Calculations on VMnCoGa [F-43m] with r²SCAN yield a largest atomic moment of 2.23 μB, a magnetisation of 0.00 T and a size of the spin polarisation at Fermi level of 95 %. Measurements on VMnCoGa (alloy, Fm-3m) find a saturation moment per atom of 0.0925 μB (5 K, magnetization). With HSE06, we obtain for Fe8PtGa7Te8O48 [P312] (remark: the magnetic order is undecided) a largest atomic moment of 4.13 μB and a magnetisation of 0.02 T. Calculations on Ce2InO2 [I4/mmm] with r2SCAN+rVV10 yield a largest atomic moment of 0.72 μB, a magnetisation of 0.00 T, a size of the spin polarisation at Fermi level of 0.00 % and a lead of parallel spins over the best other order of -5 meV per magnetic atom. With r²SCAN, we obtain for K2NaFeO3 [C2/m] a largest atomic moment of 3.52 μB, a magnetisation of 0.00 T and a lead of parallel spins over the best other order of -106 meV per magnetic atom. With r²SCAN, we obtain for GdAl3 [Pm-3m] a largest atomic moment of 7.19 μB, a magnetisation of 0.00 T, a size of the spin polarisation at Fermi level of 0.00 % and a lead of parallel spins over the best other order of -50 meV per magnetic atom. Calculations on CaNbF6 [R-3m] with HSE06 (remark: the magnetic order is undecided) yield a largest atomic moment of 0.50 μB, a magnetisation of 0.08 T and a lead of parallel spins over the best other order of 0.0 meV per magnetic atom. Calculations on Th6MnHg2 [P-62m] with r²SCAN yield a largest atomic moment of 2.62 μB, a magnetisation of 0.07 T, a size of the spin polarisation at Fermi level of 1 % and a lead of parallel spins over the best other order of 20 meV per magnetic atom. Calculations on Fe10Al6B [P-31m] with r²SCAN yield a largest atomic moment of 2.54 μB, a magnetisation of 1.30 T, a size of the spin polarisation at Fermi level of 49 % and a lead of parallel spins over the best other order of 106 meV per magnetic atom. Calculations on Sr7Al12MoO24Se2 [Cm] with r²SCAN (remark: the magnetic order is undecided) yield a largest atomic moment of 2.20 μB, a magnetisation of 0.06 T and a lead of parallel spins over the best other order of 0.0 meV per magnetic atom. With HSEsol, we obtain for Sr24Hf3VO32 [P4/mmm] (remark: the magnetic order is undecided) a largest atomic moment of 0.80 μB and a magnetisation of 0.01 T. Calculations on Zn15PtO16 [Cm] with PBEsol yield a largest atomic moment of 0.63 μB, a magnetisation of 0.00 T and a lead of parallel spins over the best other order of -21 meV per magnetic atom. Calculations on MnZn5 [P-62m] with r²SCAN (remark: the magnetic order is undecided) yield a largest atomic moment of 3.86 μB, a magnetisation of 0.52 T, a size of the spin polarisation at Fermi level of 46 % and a lead of parallel spins over the best other order of 1 meV per magnetic atom. With r²SCAN, we obtain for FeCoB [Fmmm] a largest atomic moment of 2.40 μB, a magnetisation of 1.62 T, a size of the spin polarisation at Fermi level of 59 % and a lead of parallel spins over the best other order of 102 meV per magnetic atom. Calculations on ThFeCo4 [P-6m2] with r²SCAN yield a largest atomic moment of 2.78 μB, a magnetisation of 1.12 T and a size of the spin polarisation at Fermi level of 79 %. With HSE06, we obtain for V2SiO5 [I4_1/amd] a largest atomic moment of 1.49 μB, a magnetisation of 0.00 T and a lead of parallel spins over the best other order of -119 meV per magnetic atom. With r2SCAN+U, we obtain for Mg7NiMo16O32 [C2] a largest atomic moment of 1.75 μB and a lead of parallel spins over the best other order of -212 meV per magnetic atom.